Crystal, Symmetry, Case, expt., Method, Result
2H-cadmium(II) iodide, P3̄m1, -, "density = 5.679 g/cm³ (CdI2 type, X-ray density), a = 4.245, c = 6.864 Å (CdI2 type)", PBE+D3(BJ), calculated density 5.724 g/cc; mean NN distance 3.001 Å; cell parameter a 4.244 Å; c lattice constant 6.810 Å; minimum nearest-neighbour distance for Cd 3.001 Å
Al₃PAs₂, I4̄m2, -, -, DFT-LDA, calculated density 3.341 g/cc; mean NN distance 2.406 Å; cell parameter a 3.946 Å; c lattice constant 16.70 Å; mean bond length between the Al site and its 4 nearest neighbours 2.415 Å
CuSnO₂, P4/nmm, -, -, PBE+D3(BJ), calculated density 6.183 g/cc; mean NN distance 2.024 Å; cell parameter a 3.828 Å; c lattice constant 7.855 Å; mean bond length between the Cu site and its 4 nearest neighbours 1.954 Å
TaWS3Te, P3m1, -, -, PBE+D3(BJ), calculated density 8.501 g/cc; mean NN distance 2.502 Å; cell parameter a 3.225 Å; c lattice constant 12.76 Å; mean bond length between the W site and its 6 nearest neighbours 2.423 Å
L21 LaAg₂In, -, "biaxial ε_∥ = +0.75%, (110) plane", -, GGA-PBE, calculated density 8.128 g/cc; mean NN distance 3.124 Å; shortest La nearest-neighbour distance 3.144 Å; longest center-to-vertex distance in the La coordination polyhedron 3.150 Å; out-of-plane strain ε_⊥ for the (110) orientation -0.814 %
WCoSi, Pnma, -, -, GGA-PBEsol, calculated density 12.14 g/cc; mean NN distance 2.340 Å; cell parameter a 6.004 Å; b 3.602 Å; c lattice constant 6.850 Å; mean bond length between the W site and its 15 nearest neighbours 2.784 Å
ε-InSe, P-6m2, -, "a = 4.005, c = 16.64 Å (X-ray diffraction); InSe (phase not stated): density = 5.55 g/cm³", PBE+D3(BJ), calculated density 5.543 g/cc; mean NN distance 2.655 Å; cell parameter a 4.024 Å; c lattice constant 16.56 Å; minimum nearest-neighbour distance for In 2.655 Å
ordered Ba₀.₅Sr₀.₅ZrO₃, Fm3̄m, -, -, GGA-PBEsol, calculated density 5.822 g/cc; mean NN distance 2.250 Å; cell parameter a 8.312 Å; mean bond length between the Zr site and its 6 nearest neighbours 2.078 Å
chalcopyrite ZnGeSb2, I-42d, -, -, GGA-PBE, calculated density 5.354 g/cc; mean NN distance 2.670 Å; cell parameter a 6.198 Å; c lattice constant 12.32 Å; mean bond length between the Ge site and its 4 nearest neighbours 2.695 Å
HfZrMoN₃, I4mm, -, -, GGA-PBEsol, calculated density 10.19 g/cc; mean NN distance 2.172 Å; cell parameter a 3.143 Å; c lattice constant 13.45 Å; mean bond length between the Zr site and its 6 nearest neighbours 2.247 Å
HfSiW2O10, Pmm2, -, -, GGA-PBEsol, calculated density 7.050 g/cc; mean NN distance 1.816 Å; cell parameter a 3.707 Å; b 7.330 Å; c lattice constant 6.365 Å; mean bond length between the Si site and its 4 nearest neighbours 1.778 Å
WMo3O8, Cmmm, -, -, GGA-PBEsol, calculated density 7.602 g/cc; mean NN distance 1.969 Å; cell parameter a 6.939 Å; b 6.958 Å; c lattice constant 5.426 Å; mean bond length between the Mo site and its 6 nearest neighbours 2.018 Å